Calculations on orthorhombic Al₅Ti₃ (Pmmm) (under uniaxial strain of -2% in the [100] direction) with PBEsol yield a mean atomic volume of 15.6 A^3/atom.
In experiments on Si (Fd-3m) at ambient pressure, the volume is 20.02 Å³/atom (diffraction). With PBEsol, we obtain for simple cubic silicon (at p = 10 GPa) a mean atomic volume of 14.7 A^3/atom.
Calculations on monoclinic Al₂Zr₄SbP (Pm) ((001) in-plane biaxial strain of +3%) with PBEsol yield a mean atomic volume of 19.7 A^3/atom.
Calculations on orthorhombic Zr₂PbBaO₆ (Amm2) ((001) in-plane biaxial strain of +1.5%) with MACE-MPA-0+D3(BJ) (machine-learned potential) yield a mean atomic volume of 15.3 A^3/atom.
With PET-OMat-S (machine-learned potential), we obtain for monoclinic NbHf₅N₆ (C2/m) ((001) in-plane biaxial strain of -0.75%) a mean atomic volume of 11.5 A^3/atom.
With GFN1-xTB (tight binding), we obtain for rhombohedral In₄P₂AsSb (R3m) a mean atomic volume of 28.6 A^3/atom.
With rev-vdW-DF2, we obtain for MoSeTe (P63mc) a mean atomic volume of 23.8 A^3/atom.
In experiments on Li2CaSiO4 (I-42m), the volume is 10.33 Å³/atom (diffraction). With PBEsol, we obtain for trigonal Li₂CaSiO₄ (lithium calcium silicate) (P3₁21) a mean atomic volume of 10.6 A^3/atom.
With WC, we obtain for monoclinic Mo₂NbW (P2/m) a mean atomic volume of 16.0 A^3/atom.
With WC, we obtain for Cu3In (P-3m1) (at 2 GPa) a mean atomic volume of 14.1 A^3/atom.
Calculations on Li2Sn2O5 (Ccc2) (+1.5% uniaxial strain along [010]) with MACE-MPA-0 (machine-learned potential) yield a mean atomic volume of 15.8 A^3/atom.
With PBE, we obtain for rhombohedral ordered In₀.₅Ga₀.₅As (R3̄m) a mean atomic volume of 21.7 A^3/atom.